crystal & symmetry & case & functional & remark & volume [Å³ per atom] & experiment \\
\hline
Al6 Ta1 & No. 12 & - & EAM (force field) & - & 16.7 & - \\
Hg2 Pb3 S4 Te1 & No. 160 & 4 GPa & PET-MAD-S 1.6 (machine-learned potential) & - & 24.4 & - \\
Bi1 Sb2 Te4 & No. 166 & - & r2SCAN+rVV10 & - & 32.9 & - \\
Mg1 N1 Ti3 & No. 221 & - & GGA-PBEsol & - & 14.3 & - \\
Cl6 Hg1 Rb1 Tl1 & No. 149 & - & PET-OMAD-S (machine-learned potential) & - & 32.1 & - \\
Cd1 P4 Se1 Tl4 & No. 160 & +2.4% strain applied along the [1$\bar{1}$00] axis & GGA-PBEsol & - & 27.7 & - \\
Ga3AlPAs3 & P3m1 & - & r²SCAN & - & 22.2 & - \\
Cd2 Co1 N1 Pt1 & No. 123 & - & TM & - & 14.9 & - \\
Co5 Fe7 Ni1 Pt1 & No. 99 & - & MACE-MPA-0 (machine-learned potential) & - & 12.0 & - \\
Au4InSn2Sb & I4/mmm & - & PET-OMat-S (machine-learned potential) & - & 23.9 & - \\
Bi2 P1 Ti6 & No. 189 & - & SCAN+rVV10 & - & 17.9 & - \\
Bi1 Fe1 Sb1 Sc3 Ti3 & No. 189 & - & GGA-PBEsol & - & 19.7 & - \\
CsVAs2S7 & C2 & - & GGA-PBEsol & - & 26.5 & - \\
Ga4 Ti3 & No. 71 & - & GGA-PBEsol & - & 15.5 & - \\
Al2 Fe6 Ga3 In1 & No. 8 & - & SevenNet-l3i5 (machine-learned potential) & doubtful: it relaxed to a cell whose proportions differ from the given one's by over 8% & 13.2 & - \\
ordered Cu$_3$VS$_2$Te$_{0.5}$Se$_{1.5}$ & No. 8 & +0.5% isotropic strain within the (001) plane & GGA-PBEsol & - & 20.5 & - \\
Hf1 Nb3 O8 & No. 47 & - & MACE-MPA-0 (machine-learned potential) & - & 12.4 & - \\
C6 Si3 Ti2 V1 & No. 156 & 8 GPa & r²SCAN & - & 11.0 & - \\
ordered Sn$_2$PbS$_{0.5}$Te$_{2.5}$ & No. 156 & - & GGA-PBEsol & - & 30.5 & - \\
pyrochlore-type Sc$_2$Si$_2$O$_7$ & - & - & SevenNet-l3i5 (machine-learned potential) & - & 9.4 & Sc2Si2O7 (C2/m): volume = 11.47 Å³/atom (diffraction) \\
CsRbH2 & P4/mmm & +2.4% biaxial strain in the (110) plane & AM05 & - & 26.2 & - \\
Be4 P3 Rb1 & No. 166 & - & MACE-MPA-0 (machine-learned potential) & - & 16.1 & - \\
Mg2SiO4 & P-3m1 & -0.75% uniaxial strain along [1-100] & r²SCAN & - & 10.3 & unstrained Mg2SiO4 (Pnma): volume = 10.31 Å³/atom (77 K, diffraction) \\
C$_6$H$_{10}$INO$_2$ & No. 2 & 4 GPa & r2SCAN+rVV10 & - & 8.2 & C6H10INO2 (P-1) at ambient pressure: volume = 10.57 Å³/atom (293 K, diffraction) \\
C$_7$H$_5$BrO$_2$ & No. 4 & - & r2SCAN+D3(BJ) & - & 10.8 & - \\
Al1 Au3 & No. 139 & - & vdW-DF & - & 18.3 & - \\
Mo2TiSi2C5 & P3m1 & - & r²SCAN & - & 11.9 & - \\
Cd2 O1 Se1 & No. 129 & - & MS1 & - & 19.3 & - \\
Cu2 Si2 U1 & No. 129 & +2% isotropic strain within the (100) plane & SevenNet-l3i5 (machine-learned potential) & - & 15.7 & unstrained Cu2 Si2 U1 (I4/mmm): volume = 15.75 Å³/atom (diffraction) \\
Cu3 Ni1 & No. 25 & - & PET-OMat-S (machine-learned potential) & - & 11.5 & - \\
NbVBr6 & Fm-3m & at 1 GPa & GGA-PBEsol & - & 31.9 & - \\
GdOCl & P4/nmm & - & SevenNet-0 (machine-learned potential) & - & 17.9 & - \\